At the CHGNet 0.3.0 (machine-learned potential) level, CrAsO4 in I-4 shows a lowest zone-center optical phonon frequency (negative if imaginary) of 127.1 1/cm.
At the Stillinger-Weber (force field) level, cadmoselite (cadmium selenide) (under biaxial strain of +0.75% in the (0001) plane) shows a lowest zone-center optical phonon frequency (negative if imaginary) of 73.63 1/cm.
According to HSE06@PBE, a two-dimensional (2D) nanosheet of molybdenum ditelluride (uniaxial strain of -0.8% in the sheet plane, transverse to the shortest primitive vector) has an E_vac − E_CBM of 3.30 eV.
At the PET-MAD-S 1.6 (machine-learned potential) level, NiPdSi2 in Pmn21 (under uniaxial strain of +1.2% in the [010] direction) shows a mean atomic volume of 13.5 Å3/atom.
According to PBE+U, MnK5F9 in Pmc21 has a magnetization M of 0.20 Bohr magnetons per atom.
As measured, unstrained Ga2O3 (α, corundum, R-3c) has a band gap of 5.1 eV. At the HSE06@PBE level, α-gallium oxide in R-3c (under biaxial strain of -2% in the (0001) plane) shows a theoretical E_gap of 4.71 eV.
At the DFT (PBEsol) level, NbIr3 in Pm-3m shows an average DOS within approximately ±0.2 eV of the Fermi level of 0.389 states/eV per atom, a mean Fermi velocity ⟨vF⟩ of 6.103 10⁵ m/s, an arithmetic mean of the Voigt and Reuss shear moduli of 221.8 GPa, a VRH-averaged elastic modulus E of 549.1 GPa, an elastic constant C11 of 569.4 GPa and an elastic constant C12 of 238.7 GPa.
According to DFT (r2SCAN), BiSbTe3 in R3m (remark: doubtful) has an average DOS within approximately ±0.2 eV of the Fermi level of 0.084 states/eV per atom.
According to DFT (PBEsol), ordered InTe0.5S0.5 in Fmmm (under biaxial strain of +1.6% in the (001) plane) has a theoretical E_gap of 0.00 eV.
At the DFT (PBEsol) level, rock-salt lithium chloride in Fm-3m (+2% biaxial strain parallel to (001), zero out-of-plane strain) shows a ΔE vs. the undeformed cell of 3.163 meV/atom and a half-trace of the in-plane stress tensor (compression negative) of 1.472 GPa.
According to DFT (r2SCAN), HgCdSSe in R3m (under uniaxial strain of -1% in the [0001] direction) has a lowest zone-center optical phonon frequency (negative if imaginary) of 24.47 1/cm.
At the DFT (PBEsol) level, NbTiO4 in P21 shows a mean atomic volume of 10.1 Å3/atom.
When SnFe3 (P63/mmc) is measured, the saturation moment per atom is 1.7 μB (single crystal, 2 K, SQUID magnetometry). At the DFT (PBE) level, SnFe3 in Pm-3m shows a magnetization M of 1.75 Bohr magnetons per atom.
At the PET-OMat-S (machine-learned potential) level, CoNi2Fe in I-4m2 shows an E_f of -0.03 eV/atom.
According to PET-OMat-S (machine-learned potential), CrNb2Hf2N5 in I4/mmm (under biaxial strain of +2.4% in the (001) plane) has a ΔE vs. the undeformed cell of 17.65 meV/atom and a half-trace of the in-plane stress tensor (compression negative) of 10.20 GPa.
At the PET-OMat-S (machine-learned potential) level, LiPd4Au2Cd in Pmmm shows an arithmetic mean of the Voigt and Reuss shear moduli of 25.27 GPa and a VRH-averaged elastic modulus E of 70.55 GPa.